* AlLa2LuO6 in C2/m, monoclinic, uniaxial strain ε = -0.8% along [001]: DFT (r2SCAN) cell volume per atom 12.7 Å³/atom
* CdO4Pb3 in P4mm, tetragonal: PBE+D3(BJ) cell volume per atom 19.0 Å³/atom
* FeLaO3 in R-3c, rhombohedral, FM: DFT (PBEsol) cell volume per atom 11.2 Å³/atom; vs measured: FeLaO3 (Pnma): volume 12.14 Å³/atom (275 K, diffraction)
* CdHgSeTe in P3m1, trigonal, uniaxial strain ε = -1.5% along [0001]: hybrid DFT (HSE06) calculated E_g (direct) 0.304 eV
* Ge3PdPt3Si in Pm, monoclinic, biaxial ε_∥ = -0.5%, (001) plane: DFT (PBEsol) cell volume per atom 15.7 Å³/atom
* Sn2Ge6Se5Te3 in Pm: rVV10 (remark: doubtful) CBM effective mass 0.26 m_e
* AlGaSb2 in P3m1, trigonal: DFT (PBE) cell volume per atom 30.0 Å³/atom
* CuAu-I-type MnPd, sheared by +5.4% between the [100] and [001] axes: DFT (PBE) magnetization M 0.00 μ_B/atom
* Al6CoNiRu in P3m1, trigonal, at the lattice parameters of RuCoNiSi6: DFT (PBE) density of states within about 0.2 eV of the Fermi energy 0.457 states/eV per atom
* CdNi2O4 in Fd-3m, cubic: DFT (LDA) (remark: doubtful: it includes the strain energy of another functional's geometry) ΔH_f -1.17 eV atom⁻¹
* Cd2SSe in C2/m, monoclinic, biaxial ε_∥ = +0.75%, (100) plane: DFT (PBE) cell volume per atom 22.5 Å³/atom
* rock-salt SnS in Fm-3m: DFT (r2SCAN) bulk elastic modulus 59 GPa; vs measured: SnS (alpha): bulk modulus 36.6 GPa
* TaMoIr3Co3 in Amm2, -0.75% biaxial strain in the (010) plane: DFT (PBEsol) calculated energy band gap 0.00 eV
* Co2NiPd in P21/m, monoclinic: DFT (PBEsol) cell volume per atom 11.6 Å³/atom
* GeTiO3 in P4mm: hybrid DFT (HSE06) calculated E_g (direct) 4.017 eV
* cubic PbTiO3 in Pm-3m, at 16 GPa: DFT (PBEsol) cell volume per atom 11.2 Å³/atom; vs measured: PbTiO3 (P4mm) at ambient pressure: volume 12.67 Å³/atom (158 K, diffraction)